Simulation summary

Within r²SCAN, at 300 K with vibrations, LiMgP in P-43m is found to have an equilibrium volume at 300 K (r2SCAN + phonons) of 18.61 Å^3/atom.
V8O in P4_2/mnm was studied in r²SCAN, at 300 K with vibrations, where its equilibrium volume at 300 K (r2SCAN + phonons) equals 12.49 Å^3/atom.
Within r²SCAN, at 300 K with vibrations, La4CoNi in Pmc2_1 is found to have an equilibrium volume at 300 K (r2SCAN + phonons) of 27.04 Å^3/atom.
Within r²SCAN, at 300 K with vibrations, Sn3GeO8 in Immm is found to have an equilibrium volume at 300 K (r2SCAN + phonons) of 11.48 Å^3/atom.
Within r²SCAN, at 300 K with vibrations, ZnAl2 in P-3m1 is found to have an equilibrium volume at 300 K (r2SCAN + phonons) of 15.84 Å^3/atom.
Within r²SCAN, at 300 K with vibrations, NiAs-type ScTe in P63/mmc is found to have an equilibrium volume at 300 K (r2SCAN + phonons) of 26.00 Å^3/atom.
Within r²SCAN, at 300 K with vibrations, Hf2ZrSi2 in P4/mbm is found to have an equilibrium volume at 300 K (r2SCAN + phonons) of 18.34 Å^3/atom.
Within r²SCAN, at 300 K with vibrations, Y2Ni2Hg in Cmmm is found to have an equilibrium volume at 300 K (r2SCAN + phonons) of 20.17 Å^3/atom.
SrZn2Sb2 in P-3m1 was studied in r²SCAN+rVV10, at 300 K with vibrations, where its equilibrium volume at 300 K (r2SCAN + phonons) equals 27.14 Å^3/atom. As measured, SrZn2Sb2 (P-3m1) has a volume of 27.06 Å³/atom (diffraction).
LuMoO4 in C2/c was studied in r²SCAN, at 300 K with vibrations, where its equilibrium volume at 300 K (r2SCAN + phonons) equals 11.84 Å^3/atom.
Within r²SCAN+rVV10, at 300 K with vibrations, NaGaTe2 in I4/mcm is found to have an equilibrium volume at 300 K (r2SCAN + phonons) of 29.09 Å^3/atom.
Within r²SCAN, at 300 K with vibrations, NiSn in P6_3/mmc is found to have an equilibrium volume at 300 K (r2SCAN + phonons) of 17.19 Å^3/atom. In the lab, it shows a volume of 18.18 Å³/atom (diffraction).
Li4Sr3Ge2N6 in C2/m was studied in r²SCAN, at 300 K with vibrations, where its equilibrium volume at 300 K (r2SCAN + phonons) equals 13.14 Å^3/atom. In the lab, it shows a volume of 12.94 Å³/atom (diffraction).
Within r²SCAN, at 300 K with vibrations, Sc2NiGa8 in P4/mmm is found to have an equilibrium volume at 300 K (r2SCAN + phonons) of 16.53 Å^3/atom.
BaSr2MgSi2O8 in P-3m1 was studied in r²SCAN, at 300 K with vibrations, where its equilibrium volume at 300 K (r2SCAN + phonons) equals 13.32 Å^3/atom.
Within r²SCAN, at 300 K with vibrations, VSe in P6_3/mmc is found to have an equilibrium volume at 300 K (r2SCAN + phonons) of 18.63 Å^3/atom. Measurements on it find a volume of 16.59 Å³/atom (diffraction).